| Crystal | Space group | System | Functional | Remark | Result | experimental value |
|---|---|---|---|---|---|---|
| WP2 | C2/m | (100) facet, 14.8 Å film | PBEsol | - | density of states within about 0.2 eV of the Fermi level 0.413 states/eV per atom | - |
| ordered Mo0.5W0.5MnCo2P2 | Pm | - | PBEsol | - | density of states within about 0.4 eV of the Fermi level 0.768 states/eV per atom; spin polarisation near the Fermi level 3.22 %; largest spin moment on one atom 2.583 μB; energy of mixing from WMnCo2P2 and MoMnCo2P2 in the Pmn21 structure -0.521 meV/atom | - |
| CoCu3 | R-3m | (11-20) facet, 5.0 Å film | PBEsol | - | net moment 0.42 μB/atom | - |
| MoS2 | - | W_Mo in a sheet, 1 in 12 | HSE06@PBE | - | calculated widest gap near the Fermi level 2.387 eV; calculated gap between filled and empty levels 2.387 eV | - |
| ThWB4 | Cmmm | Mn substituting for W, 1 in 4 | r2SCAN | - | lattice constant a 7.502 Å; lattice constant b 9.648 Å; lattice constant c 3.747 Å; mean distance from the doped site to its 11 nearest neighbours 2.448 Å; change in volume per atom -0.589 % | - |
| Rb2HfI3Cl3 | Fmm2 | - | SevenNet-0 (machine-learned potential) | - | highest zone-centre vibration of the computed cell 297.2 cm⁻¹ | - |
| ordered W0.25Mo0.75Se2 | P-6m2 | Se_i^0, 36-atom cell, from the pure elements | PBE | doubtful: it includes the strain energy of another functional's geometry | defect formation energy 3.36 eV | - |
| Pb2CdAs2 | Cmc21 | - | PBE | - | lattice constant a 4.442 Å; lattice constant b 16.52 Å; lattice constant c 7.789 Å; density 7.863 g/cm³; mean distance to the nearest neighbour 2.853 Å; shortest distance between two atoms 2.752 Å | - |
| ordered Ge2Sn0.5Si0.5N4 | I-4 | - | PET-MAD-S 1.6 (machine-learned potential) | - | bulk modulus 203 GPa | - |
| ordered Sn0.5Si0.375Ge0.125O2 | Imm2 | V_Sn^0 (site 3 of 4), 24-atom cell | WC | - | net spin moment of the cell 3.984 μB; largest spin moment on one atom 0.547 μB | - |
| SnGe5Si2 | P3m1 | As substituting for Si (site 2 of 2), 1 in 8 | r2SCAN | - | density of states within about 0.4 eV of the Fermi level 0.123 states/eV per atom | - |
| SrFe2As2 | I4/mmm | (101) facet, 7.5 Å film | WC | doubtful: it includes the strain energy of another functional's geometry | surface energy 1.32 J/m2 | - |
| alpha-Ta2C | P-3m1 | V_Ta^0, 27-atom cell | r2SCAN+rVV10 | - | density of states within about 0.4 eV of the Fermi level 0.369 states/eV per atom | - |
| Ag5In3 | P-3m1 | Pt_Ag (site 2 of 3), 1 in 20 | PBE | - | density of states within about 0.4 eV of the Fermi level 0.329 states/eV per atom | - |
| Hf2N2S | P-3m1 | C_N, 16.7% C | PBE | - | lattice constant a 3.606 Å; lattice constant c 6.436 Å; mean distance from the doped site to its 4 nearest neighbours 2.175 Å; change in volume per atom 1.185 % | - |
| TiMoWSnS8 | P-1 | - | GFN1-xTB (tight binding) | doubtful: the cell and its end members may not have kept one structure | energy of mixing from TiMo2SnS8 and TiW2SnS8 in the C2/m structure -1.759 meV/atom | - |
| GeBi2Te4 | I-4m2 | - | PBEsol | - | volume 32.4 Å³/atom | GeBi2Te4 (R-3m): volume 29.61 Å³/atom (diffraction) |
| ordered PtS0.5SeTe0.5 | P3m1 | two-dimensional (2D) nanosheet, 1 layer | PBE+D3(BJ) | - | mean distance to the nearest neighbour 2.527 Å; height between the outermost atoms 7.686 Å; lattice constant a 3.777 Å | - |
| CdZrSb2 | P3m1 | - | PBEsol | - | shear modulus (Hill average) 12.66 GPa; Young's modulus (Hill average) 34.68 GPa; elastic constant C11 57.39 GPa; elastic constant C12 48.13 GPa; elastic constant C13 25.58 GPa | - |
| WS2 | - | V_S^0 in a sheet, under +1.2% of biaxial strain in its plane, 36-atom cell | GFN1-xTB (tight binding) | - | calculated widest gap near the Fermi level 1.451 eV; calculated gap between filled and empty levels 1.451 eV | - |
| zinc-blende InSb | F-43m | (110) surface, 13.8 Å film | HSE06 | - | ionization energy 4.89 eV | ionisation energy 4.77 eV (single crystal, (110) face, photoelectric threshold) |
| B3 AlP | - | (110) facet, 7.7 Å film | LDA | doubtful: it includes the strain energy of another functional's geometry | surface energy 1.11 J/m2 | - |
| CuBiOTe | P4/nmm | (100) surface, 4.0 Å film | PBEsol | - | work function 3.70 eV | - |
| Nb2RuPt | P4/mmm | - | PET-OMat-S (machine-learned potential) | - | volume 16.3 Å³/atom | - |
| CsCaH3 | R-3m | under -1% of biaxial strain in the (111) plane (on the ordered crystal's own axes) | PBE+D4 | - | calculated widest gap near the Fermi level 2.997 eV; calculated gap between filled and empty levels 2.997 eV | - |
| Pb4SO3 | - | two-dimensional (2D) nanosheet | PBE | - | electron affinity 2.61 eV | - |
| SnSb2Te4 | R-3m | sheet, 2 layers | r2SCAN+rVV10 | - | cleavage energy 0.31 J/m2 | - |
| rhombohedral CrBr3 | - | - | HSE06 | - | net moment 0.75 μB/atom | saturation moment per atom 0.7725 μB (SQUID magnetometry) |
| ordered Ta0.5Nb0.5C | R-3m | V_C^0, 28-atom cell | PBE | - | mean outward shift of the defect site's first shell of neighbours 0.102 Å; largest shift of a host atom 0.109 Å | - |
| Ga3AsN2 | I-4m2 | - | PBE | doubtful: it includes the strain energy of another functional's geometry | energy of formation -0.10 eV/atom | - |
| Ni2TiSnO6 | R3 | - | PBEsol | - | energy of formation -1.69 eV/atom | - |
| CdMgSSe | R3m | - | PBEsol | - | lattice constant a 4.153 Å; lattice constant c 20.36 Å; density 4.059 g/cm³; mean distance to the nearest neighbour 2.520 Å; shortest distance between two atoms 2.490 Å | - |